DFT results

Q: What does DFT-LDA give for Mo3Co [#65]?
A: The N(E) within ~0.2 eV of E_F is 0.716 states/eV per atom and the average electron speed at the Fermi level is 4.377 10⁵ m/s.

Task: estimate the r2SCAN meta-GGA result for SrBiSbSnO6 [R3] (remark: doubtful: the cell is unstable against strain in DFT).
Answer: stiffness matrix element C44 18.04 GPa, Poisson's ratio (Hill) 0.219, isotropic aggregate V_P 2.955 km s⁻¹, isotropic aggregate V_S 1.773 km s⁻¹ and Debye temperature from elastic constants 228.4 K

Q: What does DFT (PBEsol) give for NbRhSi [#216] (remark: doubtful)?
A: The ε(0) is 31.3.

Q: What does DFT (PBEsol) give for Au2CuSbSe4 [#121] (at 0.5 GPa)?
A: The N(E) within ~0.2 eV of E_F is 0.460 states/eV per atom.

Task: estimate the LDA+U result for KLiBeTe2 [#156].
Answer: minimum optical phonon frequency ω_min at the Γ point (imaginary modes negative) 58.22 1/cm, mean clamped-ion dielectric constant 5.736, direction-averaged n(0) 2.395 and double refraction (n_e − n_o) -0.176

Task: estimate the DFT (PBEsol) result for PdPt3Te4 [#12].
Answer: N(E) within ~0.2 eV of E_F 0.544 states/eV per atom

Q: What does optB86b-vdW give for CaCdSi [#194]?
A: The V/N is 22.8 Å^3/atom.

Task: estimate the PET-MAD-S 1.6 (machine-learned potential) result for MgCdZnS3 [Imm2].
Answer: V/N 22.4 Å^3/atom

Task: estimate the r²SCAN+D3(BJ)-ATM result for glaserite-type K3LuV2O8.
Answer: ε(0) 12.5

Q: What does PBEsol+D3 give for AuInI4 [#82] (remark: without LO-TO splitting)?
A: The highest phonon wavenumber at q = 0 (without LO–TO splitting) is 182 1/cm.

Task: estimate the HSE06 hybrid DFT result for ordered Sn0.25Ge0.75 [#160].
Answer: V/N 25.9 Å^3/atom

Q: What does PET-OMat-S (machine-learned potential) give for VWMo2Si8 [#123]?
A: The bulk elastic modulus is 197 GPa.

Q: What does DFT (PBEsol) give for InNiSb [#216]?
A: The stiffness matrix element C44 is 32.60 GPa, the orientationally averaged unscreened plasma frequency is 5.277 eV, the ρ_0λ averaged over transport directions is 13.83 10⁻¹⁶ Ω m², the Poisson's ratio (Hill) is 0.328, the isotropic aggregate V_P is 4.199 km s⁻¹ and the isotropic aggregate V_S is 2.126 km s⁻¹.

Task: estimate the r2SCAN meta-GGA result for Li2PbGeS3Se [Cm] (+2% biaxial strain in the (010) plane, other dimensions held).
Answer: strain-induced change in total energy 4.245 meV per atom and avg. in-plane stress (+ = tension) 1.445 GPa

Task: estimate the DFT (PBEsol) result for BeZnS2 [#115] (under uniaxial strain of +3% in the [001] direction).
Answer: minimum optical phonon frequency ω_min at the Γ point (imaginary modes negative) 143.6 1/cm, average κ_L at 300 K 27.69 W/m·K, κ_lat ⊥ c at 300 K 31.10 W/m·K, c-axis lattice thermal conductivity at 300 K 20.86 W/m·K and isotopically pure lattice thermal conductivity κ_pure at 300 K, averaged over x, y and z 30.69 W/m·K

Task: estimate the r2SCAN meta-GGA result for Cs2GeCl2I2 [#139].
Answer: V/N 39.3 Å^3/atom

Task: estimate the ωB97X result for ordered Mg0.5Zn0.5O [#160] (at 4 GPa).
Answer: theoretical band-gap energy 8.49 eV
Experiment gives Mg0.5Zn0.5O (alloy, P63mc) a band gap of 4.5 eV (film).

Task: estimate the PBEsol+DMFT result for K2NiCl4 [#123] (at the lattice parameters of K2PtCl4).
Answer: maximum PM-phase persistent d-shell moment 1.835 μ_B and largest instantaneous d-shell magnetic moment 1.879 μ_B

Task: estimate the MACE-MPA-0 (machine-learned potential) result for titanium monosulfide (TiS) [#187] (remark: without LO-TO splitting).
Answer: highest phonon wavenumber at q = 0 (without LO–TO splitting) 294 1/cm

Task: estimate the DFT (PBEsol) result for ordered ZnSe0.5Te0.5 [#166].
Answer: stiffness matrix element C13 50.91 GPa, stiffness matrix element C33 118.3 GPa, stiffness matrix element C44 35.23 GPa, Poisson's ratio (Hill) 0.308, isotropic aggregate V_P 4.089 km s⁻¹ and isotropic aggregate V_S 2.153 km s⁻¹

Task: estimate the r2SCAN meta-GGA result for Sc6Sn2C [#164].
Answer: D_calc 4.633 g/cm^3, avg. NN distance r_NN 2.440 Å, unit-cell edge length a 6.385 Å, c 5.270 Å and C-site bond length averaged over the 6 nearest neighbours 2.225 Å

Task: estimate the r2SCAN meta-GGA result for Nb3Cu [#65].
Answer: V/N 16.5 Å^3/atom

Task: estimate the PET-OMat-S (machine-learned potential) result for EuZn2GaSi [#107] (remark: without LO-TO splitting).
Answer: highest phonon wavenumber at q = 0 (without LO–TO splitting) 322 1/cm

Q: What does ωB97X give for chalcopyrite copper aluminum diselenide ((100) biaxial strain, ε = +1%)?
A: The theoretical smallest valence-to-conduction band gap at the same k-point is 6.745 eV.
Experiment gives unstrained CuAlSe2 (chalcopyrite, I-42d) a band gap of 2.65 eV (110 K, direct).